First-principles data

beta-silicon nitride (P6_3/m) by revPBE → mean electronic relative permittivity 4.253, long-wavelength refractive index (mean over directions) 2.062, birefringence (extraordinary less ordinary index) 0.021 [expt.: electronic permittivity 4, refractive index 2.05 (β, at 589 nm, in the basal plane)]
Sr2ZrTiO6 (P4/mmm) by DFT (PBEsol) (remark: doubtful) → hole mass (harmonic mean over directions) 1.247 m_e
InGaAlP3 (P3m1) by PBE0 → theoretical band gap 2.71 eV
tin disulfide, sheet by PET-MAD-S 1.6 (machine-learned potential) → mean in-plane Young's modulus of the sheet 67.90 N/m
L10 NiAu, NM calculation by DFT (PBE) → energy relative to the ferromagnetic start 0.55 meV per Ni atom
TaWMo2Se8 (P3m1), +1% biaxial strain in the (0001) plane by GFN1-xTB (tight binding) → volume 19.7 Å³ per atom
SbFeO2F2 (C2/c), at 2 GPa by PET-OMat-S (machine-learned potential) → volume 13.4 Å³ per atom [expt.: SbFeO2F2 (C2/c) at ambient pressure: volume 13.15 Å³/atom (293 K, diffraction)]
TiVI6 (P-31m), uniaxial strain ∥ [0001]: +1%, transverse dimensions constant by PBE+D3(BJ) → density of states within about 0.2 eV of the Fermi level 0.531 states/eV per atom, spin polarisation near the Fermi level 52.68 %, largest spin moment on one atom 2.145 μB, energy relative to the unstrained cell 0.491 meV/atom, uniaxial stress, positive in tension 0.483 GPa
TaP (I41md), -1.6% uniaxial strain along [100] by PET-OMAD-S (machine-learned potential) → lowest optical phonon at the zone centre (negative if imaginary) 133.6 cm⁻¹
BiTaS4 (P-6m2) by PBE+D3(BJ) → density 6.733 g/cm³, mean distance to the nearest neighbour 2.613 Å, lattice constant a 3.459 Å, lattice constant c 12.33 Å, mean distance from the Ta site to its 6 nearest neighbours 2.509 Å
zinc silicon nitride (P-6m2) by DFT (PBE) (remark: doubtful) → density of states within about 0.2 eV of the Fermi level 0.111 states/eV per atom
GeSi2N4 (Pm), +2% biaxial strain in the (001) plane by HSE06@PBE → theoretical band gap 4.50 eV